DFT-PBEsol run on Fe1 O6 Ru1 Sr2 [C2/m] finished: ΔHf = -2.0 eV atom⁻¹
MS0 run on Co3 Ni5 [Pmm2] (remark: doubtful: it includes the strain energy of another functional's geometry) finished: ΔHf = 0.0 eV atom⁻¹
DFT-HSE06 run on Cu1 V1 [P4/mmm] finished: DOS within ~0.2 eV of EF = 0.623 states/eV per atom, mean carrier speed at the Fermi energy = 6.288 10⁵ m/s
rMS-RPBEl run on Cr3Pt [Pm-3m] finished: DOS within ~0.2 eV of EF = 1.094 states/eV per atom, mean carrier speed at the Fermi energy = 3.974 10⁵ m/s
EAM (force field) run on Ti3Cu [Pm-3m], -1% biaxial strain in the (110) plane finished: E_strained − E_unstrained = 1.922 meV atom⁻¹, ⟨σ∥⟩ (tension positive) = -1.887 GPa
DFT (LDA) run on Br1 Cd1 Cl2 Rb1 [P4/mmm], under uniaxial strain of -1% in the [001] direction finished: direction-averaged hole mass mh (harmonic mean) = 0.509 m₀
DFT-HSE06 run on zinc-blende cadmium selenide [F-43m] finished: me* = 0.11 m₀; vs lab value: CdSe (F-43m): electron mass 0.119 m_e (film, doped, 10.5 nm, 4.2 K, cyclotron resonance)
DFT-PBEsol run on Co1 Mo1 [Pm-3m] (remark: not the ground state) finished: maximum local spin moment = 1.405 μ_B
AM05 run on Ca2 O8 Si3 [C2/m], -0.5% biaxial strain parallel to (001) finished: computed minimum direct band gap = 4.814 eV
optPBE-vdW run on Ge1 Ir1 [C2/m] finished: cell volume per atom = 17 Å³/atom; vs lab value: Ge1 Ir1 (Pnma): volume 15.37 Å³/atom (diffraction)
GW (G₀W₀@HSE06) run on S1 Se1 Te2 Zn4 [Cm] finished: computed minimum direct band gap = 2.323 eV
PET-OMat-S (machine-learned potential) run on Mg1 Pd5 [R32] finished: ΔHf = -0.3 eV atom⁻¹
DFT-PBEsol run on Co1 Mo1 Ta1 Ti1 [F-43m] finished: incompressibility = 218 GPa
DFT-PBEsol run on Co2 Sn1 [P63/mmc] finished: cell volume per atom = 13 Å³/atom; vs lab value: volume 12.62 Å³/atom (diffraction)
DFT-HSE06 run on Al1 As4 B3 [R3m] finished: computed minimum direct band gap = 1.638 eV
DFT-r2SCAN run on HfVS3Te [P3m1] finished: DOS within ~0.2 eV of EF = 0.393 states/eV per atom, electron spin polarization in an energy window around EF = 74.06 %, maximum local spin moment = 1.534 μ_B